Calculated properties

CmHf2Ta2C5 [C2/m]
functional: DFT-r2SCAN
ΔHf: -0.74 eV/atom

CdCa2AsP [Cmc2_1]
functional: DFT-HSE06
computed bandgap: 1.80 eV

RbTlBi2O4 [C2]
functional: DFT-HSE06
computed bandgap: 2.76 eV

Li2Pt(OH)6 [C2]
functional: r²SCAN+rVV10
crystal density: 4.67 g/cc
crystal binding energy relative to isolated atoms: 3.95 eV/atom

MnLiSbTe3 [Cm]
functional: r²SCAN+rVV10
crystal density: 5.80 g/cc
formation energy with respect to competing phases: 31 meV per atom
crystal binding energy relative to isolated atoms: 3.07 eV/atom

CsInTe2 [I4/mcm]
functional: DFT-r2SCAN
ΔHf: -0.93 eV/atom

Co2K2O5 [R32]
functional: r²SCAN+U
ΔHf: -1.21 eV/atom

MnFeBeSi [F-43m], no spin
functional: DFT-r2SCAN
crystal density: 6.30 g/cc
crystal binding energy relative to isolated atoms: 4.11 eV/atom
DOS at the Fermi level: 1.32 per eV per atom

Al3GdGe [P3m1]
functional: DFT-r2SCAN
crystal density: 4.74 g/cc
formation energy with respect to competing phases: 144 meV per atom
crystal binding energy relative to isolated atoms: 4.01 eV/atom
DOS at the Fermi level: 0.22 per eV per atom

FeNaIO6 [P312]
functional: DFT-r2SCAN
ΔHf: -0.99 eV/atom

CrVO4-type InPO4 [Cmcm]
functional: r²SCAN+U
volume per atom: 12.2 Å^3/atom
experiment: volume 11.75 Å³/atom (diffraction)

RuTcTa2 [Fm-3m]
functional: DFT-r2SCAN
modulus of rigidity: 122 GPa
Young's modulus of elasticity: 320 GPa

TiMnNaF6 [P312]
functional: DFT-r2SCAN
maximum on-site magnetic moment: 4.21 μ_B
magnetization: 0.00 T
ferromagnetic stabilization energy relative to the lowest competing magnetic order: -2 meV per magnetic atom

YO(OH) [Pm]
functional: r²SCAN+rVV10
computed minimum direct band gap: 4.73 eV

P2TeO7 [P1]
functional: DFT-r2SCAN
net magnetization: 0.00 μB/atom

Be2Ti5ZrN2 [Amm2]
functional: DFT-r2SCAN
net magnetization: 0.00 μB/atom

BeNi3V3Si2 [P-62m]
functional: DFT-r2SCAN
modulus of rigidity: 110 GPa
Young's modulus of elasticity: 274 GPa

CrNaCl2 [P2/c]
functional: r²SCAN+rVV10
maximum on-site magnetic moment: 3.66 μ_B
magnetization: 0.00 T
ferromagnetic stabilization energy relative to the lowest competing magnetic order: -158 meV per magnetic atom

GdRhO3 [Cmcm]
functional: DFT-r2SCAN
ΔHf: -2.35 eV/atom

V2Ag2F15 [C2/m]
functional: r²SCAN+U
ΔHf: -2.20 eV/atom

Tc2MnBa3O9 [R3m]
functional: r²SCAN+U
ΔHf: -2.48 eV/atom

Na2MnSO4F2 [P2_1/m]
functional: DFT-r2SCAN
volume per atom: 13.5 Å^3/atom

Al5In2P7 [P3]
functional: DFT-r2SCAN
crystal density: 3.15 g/cc
formation energy with respect to competing phases: 9 meV per atom
crystal binding energy relative to isolated atoms: 3.95 eV/atom

VNaK2O4 [Ccc2]
functional: DFT-HSE06
computed bandgap: 5.44 eV

Re5Mo2W [Cmmm]
functional: DFT-PBE
modulus of rigidity: 103 GPa
Young's modulus of elasticity: 278 GPa

CsB2F7 [Pc]
functional: r²SCAN0
net magnetization: 0.00 μB/atom

RuZrTe [F-43m]
functional: DFT-r2SCAN
volume per atom: 20.8 Å^3/atom

FeO2H [Pm]
functional: r²SCAN+rVV10
ΔHf: -1.36 eV/atom
experiment: FeO2H (α (goethite), Pnma): formation enthalpy -559.6 kJ/mol (298 K)

Hg3Pb4Br10 [I422]
functional: r²SCAN+rVV10
net magnetization: 0.00 μB/atom

Li14Si3O13 [C2]
functional: DFT-HSE06
computed minimum direct band gap: 6.65 eV

MnSiTe3 [R-3]
functional: r²SCAN+rVV10
net magnetization: 0.80 μB/atom

BiY2O4Cl [P4/mmm]
functional: HSE06+D3
net magnetization: 0.00 μB/atom